When MgO (NaCl type, Fm-3m) is measured, the band gap is 8.0 eV. HSE06@PBE predicts that wurtzite MgO has a computed smallest direct gap of 4.991 eV.
DFT-LDA predicts that MoWSSe<sub>3</sub> (P3m1, trigonal) (-3% axial strain in the [0001] direction) has a computed smallest direct gap of 0.946 eV.
Measurements on BN (hexagonal (layered), P63/mmc) find a smallest direct gap of 6.42 eV (film, 300 K, photocurrent excitation spectroscopy). GW (G₀W₀@PBE) predicts that hexagonal BN (-2.4% axial strain in the [0001] direction) has a computed smallest direct gap of 4.846 eV.
HSE06 hybrid DFT predicts that MgSc<sub>2</sub>C<sub>2</sub> (P-6m2, hexagonal) ((0001) plane strained biaxially by -0.5%) has a computed smallest direct gap of 0.677 eV.